Simulation summary

compound; space group; method; result; measured
wurtzite aluminum nitride; -; vdW-DF3-opt2; "a-axis lattice constant 3.118 angstrom; unit cell dimension c 5.000 angstrom"; a = 3.11, c = 4.979 Å (hexagonal)
BaY2CuO5; Pnma; PBE+D3; "a-axis lattice constant 12.149 angstrom; b lattice parameter 5.657 angstrom; unit cell dimension c 7.152 angstrom"; a = 12.175, b = 5.659, c = 7.129 Å (293 K, diffraction, on the paper's own axes)
tetragonal dimanganese boride; I4/mcm; PBE+D3; "a-axis lattice constant 5.027 angstrom; unit cell dimension c 4.105 angstrom"; a = 5.15, c = 4.21 Å (CuAl2 type (C16))
fluorapatite (calcium fluoride phosphate); -; DFT-PBEsol; "a-axis lattice constant 9.343 angstrom; unit cell dimension c 6.844 angstrom"; a = 9.368, c = 6.884 Å (hexagonal)
cubic Laves phase LaPt₂; -; AM05; a-axis lattice constant 7.732 angstrom; a = 7.755 Å (diffraction)
AlB2-type lutetium diboride; P6/mmm; B3LYP; "a-axis lattice constant 3.251 angstrom; unit cell dimension c 3.745 angstrom"; a = 3.244, c = 3.706 Å (diffraction)
NaCl-type thorium mononitride; -; DFT-r2SCAN; a-axis lattice constant 5.169 angstrom; a = 5.16 Å (NaCl type)
rhombohedral Bi; R-3m; DFT-r2SCAN; "a-axis lattice constant 4.531 angstrom; unit cell dimension c 12.421 angstrom"; a = 4.535, c = 11.814 Å (A7, hexagonal axes)